Simulation summary

crystal  space group  method  remark  volume per atom [A^3/atom]  expt.
Ir₂Rh₂Zn₂AlIn  P4̄2m, No. 111  DFT (r2SCAN)  -  14.2  -
Zn2Ge2P3As  C2  hybrid DFT (HSE06)  -  20.7  -
ZrFe₆Ge₆  P6/mmm, No. 191  DFT (r2SCAN)  not the ground state; doubtful  14.0  volume = 13.59 Å³/atom (diffraction)
Ca3Y3As2PS3  Cm  hybrid DFT (HSE06)  -  23.9  -
In4SeS3  P1  HSE06+D3  doubtful: it relaxed to a cell whose proportions differ from the given one's by over 8%  26.0  -
PdNi₃  R3̄m, No. 166  MEAM (force field)  -  12.1  -
Nb₂SiSTe  P3m1, No. 156  rev-vdW-DF2  -  20.8  -
Cu₄In₃Sn₃Bi₂  Cm, No. 8  DFT (r2SCAN)  -  22.7  -
Ga₂Sn₄BiAs  I4̄, No. 82  SevenNet-l3i5 (machine-learned potential)  -  32.4  -
BaLaGe2  Cmcm  hybrid DFT (HSE06)  -  30.2  -
YF₃ (yttrium fluoride)  P3̄c1, No. 165  SevenNet-l3i5 (machine-learned potential)  -  12.0  YF3 (Pnma): volume = 11.96 Å³/atom (diffraction)
TiGe₂ (titanium digermanide)  P6₂22, No. 180  DFT (PBEsol)  -  15.5  TiGe2 (Fddd): volume = 15.97 Å³/atom (diffraction)
CaCrF5  C2/c  hybrid DFT (HSE06)  -  14.3  volume = 14.11 Å³/atom (diffraction)
Hf4SbAsP2  P-6m2  PET-OMAD-S (machine-learned potential)  -  19.2  -
La₃PAs₂  Immm, No. 71  DFT (r2SCAN)  -  29.1  -
Pr₂Pt₂In  P4/mbm, No. 127  PET-OMat-S (machine-learned potential)  -  24.5  -
CaMg₃Zn  P2₁/m, No. 11  DFT (r2SCAN)  -  24.5  -
Cs₄CrSeS₃  Cm, No. 8  PET-OMat-S (machine-learned potential)  -  39.3  -
ScV2B6  P6/mmm  SevenNet-l3i5 (machine-learned potential)  -  8.4  -
Sc₃PdGaSn  I4/mmm, No. 139  DFT (PBEsol)  -  19.3  -
KZnScCl₆  C2, No. 5  DFT (PBEsol)  -  27.1  -
Mg2C3  Pnnm  hybrid DFT (HSE06)  -  12.5  -
NiCuAl₄  P3̄m1, No. 164  DFT (PBEsol)  -  14.0  -
HfRuSi  Pnma, No. 62  DFT (r2SCAN)  -  15.7  -